DFT results

We ran DFT-PBE on MnFeAl₂ [Fm-3m, #225] and found that its magnetic moment per atom is 0.67 μB per atom. As measured, MnFeAl2 (alloy, Pm-3m) has a saturation moment per atom of 0.4725 μB (5 K, vibrating sample magnetometry). When trigonal YOF is calculated with r2SCAN+D4, the crystal density is 5.26 g/cc and the energy above the lowest-energy combination of other phases is -29 meV per atom. Measurements on YOF (R-3m) find a density of 5.23 g/cm³ (rhombohedral, powder, X-ray density, X-ray diffraction). We ran DFT-r2SCAN on cubic ReO₃ and found that its enthalpy of formation is -1.76 eV atom⁻¹. In experiments on it, the formation enthalpy is -605 kJ/mol (298 K). When Li₂VO₂N [Cmcm, #63] is calculated with the Bethe-Salpeter equation (on r2SCAN's bands), the lowest singlet exciton binding energy from the Bethe–Salpeter equation is 1.200 eV, the first bright exciton energy above S1 is 19 meV, the first bright exciton's total oscillator strength is 4.06 per nm³ and the energy of the lowest singlet exciton relative to the lowest triplet is 83.5 meV. When RbYI3 [P63/m] is calculated with r2SCAN+rVV10, the DOS at the Fermi level is 0.442 per eV per atom. We ran DFT-HSE06 on Ba3InSe4Cl [I4/mcm] and found that its calculated direct gap Eg^dir is 3.37 eV. We ran r2SCAN+rVV10 on CsAgTe [P4/nmm, #129] and found that its crystal density is 5.88 g/cc, its energy above the lowest-energy combination of other phases is 35 meV per atom and its E_coh is 2.89 eV atom⁻¹. When ordered K₀.₆Na₀.₄F [I4/mmm, #139] is calculated with DFT-r2SCAN, the ε∞ is 1.90, the lowest optical phonon frequency is -23 1/cm and the highest zone-centre phonon wavenumber with the longitudinal-optical (LO) correction is 390 1/cm. We ran DFT (LDA) on gamma'-MoC [P6₃/mmc, #194] and found that its TDDFT absorption depth at 30.4 nm is 7.1 nm, its TDDFT absorption depth at 58.4 nm is 5.2 nm, its reflectivity at 30.4 nm (TDDFT) is 3.67 % and its reflectivity at 58.4 nm (TDDFT) is 32.0 %. We ran r2SCAN+rVV10 on MoO₃ [Pm, #6] and found that its enthalpy of formation is -2.05 eV atom⁻¹. Experiment gives MoO3 (Pnma) a formation enthalpy of -745.3 kJ/mol (298 K, Kubaschewski thermochemical tables). We ran DFT-r2SCAN on Y₂(CN₂)₃ [C2/m, #12] and found that its crystal density is 3.53 g/cc, its energy above the lowest-energy combination of other phases is -217 meV per atom and its E_coh is 6.37 eV atom⁻¹. When antifluorite Na₂S [Fm-3m, #225] is calculated with DFT-PBEsol, the magnetic moment per atom is 0.00 μB per atom.